According to r2SCAN, fcc Al has a volume of 16.0 Å³/atom. Measurements on it find a volume of 16.41 Å³/atom (diffraction).